Compound  Space group  Case  experiment  Theory  Remark  Result
BaHfS$_{3}$ (barium hafnium sulfide)  No. 167  (10$\bar{1}$0) surface, film thickness 6.1 Å  -  r²SCAN+SOC  doubtful: it includes the strain energy of another functional's geometry  surface energy σ 0.7 J m⁻²
NaLiH$_{2}$Se$_{2}$  No. 34  -  -  MS1  -  m$_{h}$* (harmonic average over directions) 1.115 mₑ
CoCu$_{6}$Al intermetallic  No. 166  (11$\bar{2}$0) surface, film thickness 10.1 Å  -  EAM (force field)  -  surface energy σ 1.5 J m⁻²
Fe$_{12}$Ir$_{2}$AlSn intermetallic  No. 10  -  -  HSE  -  formation enthalpy -0.2 eV per atom
TaVGe (tantalum vanadium germanide)  No. 74  -  -  r²SCAN+SOC  -  near-Fermi-level density of states (DOS, window half-width ≈ 0.4 eV) 0.668 states/eV per atom
(11$\bar{2}$0)-oriented Ti$_{4}$SiC$_{2}$As surface  No. 187  film thickness 7.7 Å  -  GGA-PBEsol  -  workfunction 3.8 eV
Ta$_{2}$NbC$_{3}$ (tantalum niobium carbide)  No. 164  neutral vacant carbon site ($\mathrm{Va_{C}}$) (site 3 of 3), 48-atom supercell  -  HSE12s  -  near-Fermi-level density of states (DOS, window half-width ≈ 0.4 eV) 0.286 states/eV per atom
Ga$_{4}$Al$_{2}$N$_{5}$P  No. 8  -  -  AM05  -  calculated energy of the lowest unoccupied state relative to the highest occupied state 0.032 eV
Cu$_{2}$ZnSiSe$_{4}$  No. 31  arsenic substitutional on silicon ($\mathrm{As_{Si}}$), substituted fraction x = 1/4  -  vdW-DF2  doubtful  net spin magnetization integrated over the cell 0.299 μB; largest local spin magnetic moment μ$_{spin}$ 0.042 μB
KLuO$_{2}$ (potassium lutetium oxide)  No. 194  -  -  GGA-PBEsol  -  static ε$_{r}$ 14
CoNi2Ga3  P4/mmm  (101) surface, 10.7 Å film  -  HSEsol  doubtful: it includes the strain energy of another functional's geometry  surface energy σ 2.1 J m⁻²
CaRhP (calcium rhodium phosphide)  No. 198  (001) surface, film thickness 12.3 Å  -  HSE  -  calculated E$_{g}$ 0.0 eV
delta′-Ti2N  I41/amd  Y substituting for Ti, 1 in 20  -  GGA-PBEsol  -  near-Fermi-level density of states (DOS, window half-width ≈ 0.4 eV) 0.505 states/eV per atom
(11$\bar{2}$0)-oriented GaAl$_{4}$P$_{2}$As$_{3}$ surface  No. 160  film thickness 7.9 Å  -  DFT-LDA  -  EA 4.5 eV
NbMo  Fd-3m  (110) surface, 9.0 Å film  -  optPBE-vdW  doubtful: it includes the strain energy of another functional's geometry  surface energy σ 2.6 J m⁻²
(100)-oriented ordered Mg$_{0.5}$Cd$_{0.5}$S surface  No. 115  film thickness 6.1 Å  -  r²SCAN+D4  -  surface energy σ 0.7 J m⁻²
CaMgTe$_{2}$Mo$_{2}$O$_{12}$  No. 81  -  -  rev-vdW-DF2  -  optical transition energy (median) 6.546 eV; energy relative to the composition-weighted average of MgTeMoO$_{6}$ and CaTeMoO$_{6}$ in their P21212 forms -1.805 meV atom⁻¹
CrRh2  I4/mmm  (001) surface, 11.0 Å film  -  vdW-DF-C09  -  near-Fermi-level density of states (DOS, window half-width ≈ 0.2 eV) 1.192 states/eV per atom
Ge4STe3  Cm  neutral S vacancy (site 1 of 2), 32-atom cell, from the pure elements  -  GGA-PBEsol  -  ΔE$_{f}$ 1.9 eV
Sc$_{2}$Cu$_{2}$Sn intermetallic  No. 65  -  -  SevenNet-0 (machine-learned potential)  without LO-TO splitting  top zone-centre optical mode 208 cm⁻¹
LaNi$_{2}$BiSb (lanthanum nickel bismuth antimonide)  No. 129  (100) surface, film thickness 4.5 Å  -  MS-PBEl  -  near-Fermi-level density of states (DOS, window half-width ≈ 0.2 eV) 0.644 states/eV per atom
HfAsO4F  C2/m  neutral F vacancy, 28-atom cell  -  GGA-PBEsol  -  calculated max. energy gap near E$_{F}$ 2.379 eV; calculated energy of the lowest unoccupied state relative to the highest occupied state 0.524 eV
BaHgSnS4  Ama2  neutral Sn-on-Hg antisite, 28-atom cell  undoped BaHgSnS4 (Ama2): band gap 2.77 eV (powder)  DD-r²SCANH  -  calculated max. energy gap near E$_{F}$ 2.456 eV; calculated energy of the lowest unoccupied state relative to the highest occupied state 2.456 eV
NbW$_{2}$Mo intermetallic  No. 71  -  -  MACE-MPA-0 (machine-learned potential)  -  formation enthalpy -0.1 eV per atom